At the r2SCAN+U level, cubic Ca3Co3Fe2O12 (space group Ia-3d) shows a volume per atom of 12 A^3/atom.
At the r2SCAN+rVV10 level, tetragonal Mn2Co2Si (space group I41md) shows a volume per atom of 12 A^3/atom.
At the r2SCAN level, orthorhombic Ti2CrSi6 (space group P2221) (NSP calculation) shows a volume per atom of 13 A^3/atom.
According to r2SCAN, orthorhombic Gd6PdGa2 (space group Immm) has a volume per atom of 27 A^3/atom.
At the PBE level, hexagonal H3BO3 (space group P6/m) shows a volume per atom of 13 A^3/atom. When H3BO3 (P32) is measured, the volume is 9.79 Å³/atom (297 K, diffraction).
According to PBE, spinel MgTi2S4 has a volume per atom of 20 A^3/atom.
According to r2SCAN, monoclinic MgSb2As2 (space group P21/c) has a volume per atom of 27 A^3/atom.
According to r2SCAN+rVV10, KBe2(BO3)F2 (space group R32) has a volume per atom of 11 A^3/atom. Experimentally, it has a volume of 11.78 Å³/atom (diffraction).
According to r2SCAN, hexagonal Th3RuPt2Al3 (space group P-62c) has a volume per atom of 21 A^3/atom.
According to r2SCAN, rhombohedral Hf4O5S3 (space group R3) has a volume per atom of 15 A^3/atom.
At the r2SCAN level, trigonal Th2CO2 (space group P-3m1) shows a volume per atom of 17 A^3/atom.
According to r2SCAN, orthorhombic Ce2Ru5Ge4 (space group Fmmm) has a volume per atom of 18 A^3/atom.
According to r2SCAN, orthorhombic Na3MgO(PO4) (space group Pna21) has a volume per atom of 13 A^3/atom.
According to PBE, monoclinic Fe3O4Br (space group Cc) has a volume per atom of 21 A^3/atom.
At the r2SCAN level, Lu2AgCuSe4 (space group P2/m) shows a volume per atom of 23 A^3/atom.
At the r2SCAN level, cubic Gd4As3Te (space group Pm-3m) shows a volume per atom of 27 A^3/atom.